DFT results

SrRh (Pm-3m)
functional: r²SCAN
heat of formation: -0.01 eV/atom

Mg6B14O26(SO4) (R3)
functional: r²SCAN
heat of formation: -2.60 eV/atom

Cu3O4 (No. 2)
functional: r2SCAN+U+rVV10
heat of formation: -0.60 eV/atom

CrBa3N3 (No. 176)
functional: r²SCAN
heat of formation: -0.94 eV/atom

Rh4CsGe2As (No. 129)
functional: r²SCAN
heat of formation: -0.53 eV/atom

Sc13N15 (No. 129)
functional: r²SCAN
heat of formation: -2.00 eV/atom

LiBaMgGaSiN4 (I-4)
functional: r2SCAN+rVV10
heat of formation: -1.06 eV/atom

Os2Al3 (I4/mmm)
functional: r²SCAN
heat of formation: -0.56 eV/atom

Ir4TaGe (No. 8)
functional: r²SCAN
heat of formation: -0.48 eV/atom

monoclinic Nb2SrO6
functional: r²SCAN
heat of formation: -3.13 eV/atom

Zn3P2S8 (P-4n2)
functional: r²SCAN
heat of formation: -0.58 eV/atom

C15 Fe2Zr (No. 227)
functional: r²SCAN
heat of formation: -0.20 eV/atom
measured: formation enthalpy -75 kJ/mol (give or take 0.021, at 298 K, from a review of thermodynamic studies)

CuRuTi2 (No. 123)
functional: r²SCAN
heat of formation: -0.41 eV/atom

GaHf2Sb3 (No. 115)
functional: r²SCAN
heat of formation: -0.51 eV/atom

Sn4Cu4Hf3 (No. 121)
functional: r²SCAN
heat of formation: -0.24 eV/atom

Bi2Ca7S10 (No. 2)
functional: r²SCAN
heat of formation: -1.88 eV/atom

Ba2PbSi2O10S (No. 62)
functional: r²SCAN
heat of formation: -2.69 eV/atom

In15AuBa24P32 (No. 1)
functional: HSEsol
heat of formation: -0.93 eV/atom

Sn4Au4Hf3 (No. 121)
functional: r²SCAN
heat of formation: -0.43 eV/atom

GeSiO4 (C2)
functional: r²SCAN
heat of formation: -2.38 eV/atom

AlBiO3 (No. 62)
functional: HSE
heat of formation: -2.06 eV/atom

AuPtIr3Ta (No. 12)
functional: r²SCAN
heat of formation: -0.43 eV/atom

GaF (No. 57)
functional: r²SCAN
heat of formation: -1.64 eV/atom

W3KTe3 (No. 148)
functional: r2SCAN+rVV10
heat of formation: -0.07 eV/atom

ZnBa4O (No. 129)
functional: r²SCAN
heat of formation: -0.93 eV/atom

SiC (Cmc21)
functional: HSE
heat of formation: -0.19 eV/atom
measured: SiC (cubic, beta, F-43m): formation enthalpy -65.3 kJ/mol (298.15 K)

RuC2O2I2 (No. 15)
functional: r2SCAN+rVV10
heat of formation: -0.65 eV/atom

InCu6O8 (No. 225)
functional: r²SCAN
heat of formation: -0.91 eV/atom

GaNiSi (No. 216)
functional: r²SCAN
heat of formation: -0.35 eV/atom

FeCu2I4 (No. 82)
functional: r2SCAN+rVV10
heat of formation: -0.22 eV/atom

TiB3O6 (No. 15)
functional: r²SCAN
heat of formation: -2.52 eV/atom

Zn17Ti15N32 (P1)
functional: r²SCAN
heat of formation: -0.95 eV/atom